First-principles data

matlockite-type BiOCl, lattice parameters and atomic positions from r2SCAN+rVV10 by GLLB-SC → calculated band gap E_g 4.55 eV; vs measured: band gap = 3.19 eV (indirect)
rock-salt GdN by PBE0 → calculated band gap E_g 0.58 eV; vs measured: GdN (Fm-3m): band gap = 0.95 eV (film, 95 nm, optical absorption)